formula & symmetry & system & theory & remark & result & lab value \\
\hline
HfIn2SiO7 & Cm, No. 8 & - & DFT-PBEsol & - & calculated minimum direct band gap 2.722 eV & - \\
Ga3N2P & P3m1, No. 156 & (11-20) surface plane, 10.2 Å film & DFT-HSE06 & - & calculated minimum direct band gap 0.983 eV & - \\
alpha-OsP4 & - & (010) surface plane, 14.0 Å film & DFT-PBEsol & - & calculated minimum direct band gap 0.483 eV & bulk OsP4 (h, triclinic, P-1): band gap = 0.6 eV (powder, 450 to 500 K, thermal gap, twice the resistivity activation energy, resistivity vs temperature) \\
AuCs5As2 & R-3m, No. 166 & - & DFT-HSE06 & - & calculated minimum direct band gap 1.760 eV; hole eff. mass (directional harmonic avg.) 0.772 m0 & - \\
BiLaO2Te & I4mm, No. 107 & - & HSE03 & - & calculated minimum direct band gap 1.651 eV; hole eff. mass (directional harmonic avg.) 0.534 m0 & - \\
Hg2STe & I-42d, No. 122 & (110) surface plane, 6.6 Å film & N12-SX & - & calculated minimum direct band gap 1.499 eV & - \\
PbLi2O3 & - & (010) slab, about 14 Å thick, with Cr for the outermost Pb & HISS+SOC & - & calculated minimum direct band gap 2.915 eV & - \\
Hg2SiS4 & I-42m, No. 121 & - & HSEsol & - & calculated minimum direct band gap 2.274 eV & - \\
HfO2 & Pmn21, No. 31 & - & MS1 & - & calculated minimum direct band gap 4.551 eV & HfO2 (phase not stated): smallest direct gap = 5.9 eV \\
IrSF & P3m1, No. 156 & nanosheet, 4 layers & HISS & - & calculated minimum direct band gap 1.872 eV & - \\
AlB5N6 & C2 & (100) surface, 11.9 Å film & DFT-HSE06 & - & calculated minimum direct band gap 3.471 eV & - \\
HfGeO4 & P4/nbm, No. 125 & - & r²SCAN+D3(BJ)-ATM & - & calculated minimum direct band gap 4.706 eV & - \\
Ga2GeO5 & Cmcm, No. 63 & (010) surface plane, 9.8 Å film & HISS & - & calculated minimum direct band gap 5.127 eV & - \\
GeO2 & C2/m, No. 12 & (110) surface plane, 11.3 Å film & HISS & - & calculated minimum direct band gap 4.585 eV & bulk GeO2 (rutile, P42/mnm): band gap = 4.68 eV (10 K, optical absorption) \\
SiC & R3m, No. 160 & nanosheet, 1 layer & HISS & - & calculated minimum direct band gap 3.804 eV; hole eff. mass (directional harmonic avg.) 0.480 m0 & bulk SiC (cubic, F-43m): smallest direct gap = 6.0 eV (300 K) \\
AlNaF4 & Cmcm, No. 63 & - & DFT-HSE06 & - & calculated minimum direct band gap 9.208 eV & - \\
Cd2SiO4 & Fddd, No. 70 & (001) surface plane, 14.8 Å film & MS-B86bl & - & calculated minimum direct band gap 1.678 eV & - \\
BiMgBaH & P3m1, No. 156 & (11-20) surface plane, 4.8 Å film & DFT-PBEsol & - & calculated minimum direct band gap 1.123 eV & - \\
Zn3SeTe2 & P63mc & (10-10) surface, 10.9 Å film & HSE12 & - & calculated minimum direct band gap 2.535 eV & - \\
Pb2CsF5 & I4/mmm, No. 139 & (100) surface plane, 11.8 Å film & DFT-HSE06 & doubtful: the cell's symmetry or starting geometry may have kept it from a lower structure & calculated minimum direct band gap 4.722 eV & - \\
Cu2O & Cmcm, No. 63 & (110) surface plane, 13.1 Å film & HSE12s & - & calculated minimum direct band gap 2.143 eV & bulk Cu2O (cuprite, Pn-3m): band gap = 2.17 eV (single crystal, 1.2 K, optical absorption) \\
Al2AsBi & I-42d, No. 122 & (110) surface plane, 4.3 Å film & HSE12+SOC & - & calculated minimum direct band gap 2.278 eV & - \\
Ta2Na2SeS3 & P3m1, No. 156 & (11-20) surface plane, 5.1 Å film & HISS & doubtful: the run may have ended in a false, metastable or unconverged electronic or spin state & calculated minimum direct band gap 0.654 eV & - \\
NaH3O2 & Pbca, No. 61 & nanosheet, 2 layers & HISS & - & calculated minimum direct band gap 6.554 eV & - \\